Computed values

With hybrid DFT (HSE06), we obtain for Pb3SSe2 (space group Immm, no. 71) a calculated electronic band gap of 0.7 eV. With DFT (r2SCAN), we obtain for a (11-20)-oriented film of HfB2 (about 8 Å thick) a calculated electronic band gap of 0.0 eV. Calculations on In3P2Sb (space group P3m1) with revPBE yield a calculated electronic band gap of 0.0 eV. With DFT-PBE, we obtain for a (0 1 0)-oriented surface of Ge2N2O (space group Cmc21, no. 36) (8.8 Å film) a calculated electronic band gap of 1.6 eV. With DFT-PBEsol, we obtain for ε-FeSi (space group P213) (remark: doubtful: the gap is so narrow that the bands may be crossed or inverted) a calculated electronic band gap of 0.1 eV. In the lab, it shows a band gap of 0.06 eV (electrical transport). Calculations on Sn2TeSe (space group P4/mmm, no. 123) with HSE03 (remark: doubtful: the step to a band edge, which was taken from another method's bands, may not hold here) yield a calculated electronic band gap of 0.0 eV. With hybrid DFT (HSE06), we obtain for Sn2Pb3Se3S2 (space group Cm, no. 8) a calculated electronic band gap of 0.6 eV. With hybrid DFT (HSE06), we obtain for MgSrSeTe (space group R3m, no. 160) a calculated electronic band gap of 2.6 eV. Calculations on beta-Ge3N4 (space group P63/m, no. 176) with HSE06@PBE yield a calculated electronic band gap of 3.6 eV. Calculations on a (0 1 0)-oriented surface of WVGe2Si2 (space group Cmmm, no. 65) (16.1 Å film) with DFT-PBE yield a calculated electronic band gap of 0.0 eV. With DFT-PBE, we obtain for a (1 0 0)-oriented surface of baddeleyite (ZrO2) (5.1 Å film) a calculated electronic band gap of 3.4 eV. In experiments on bulk ZrO2 (P21/c), the band gap is 5.5 eV. Calculations on an atomically thin sheet of ZrHfS4 (space group C2/m, no. 12) (3 layers) with DFT (LDA) yield a calculated electronic band gap of 1.0 eV. With DFT-PBEsol, we obtain for a (101)-oriented film of CuO (about 10 Å thick) a calculated electronic band gap of 0.0 eV. Calculations on a (010)-oriented film of VTiS2 (about 12 Å thick (on the ordered crystal's own axes), with Cr for the outermost Ti) with DFT-PBEsol (remark: doubtful) yield a calculated electronic band gap of 0.0 eV. Calculations on NbRuO4 (space group F222, no. 22) with HSE03 yield a calculated electronic band gap of 0.0 eV. With HSE06@PBE, we obtain for monoclinic GaTe (space group C2/m, no. 12) a calculated electronic band gap of 1.3 eV. When it is measured, the band gap is 1.8 eV (layered, 0 K).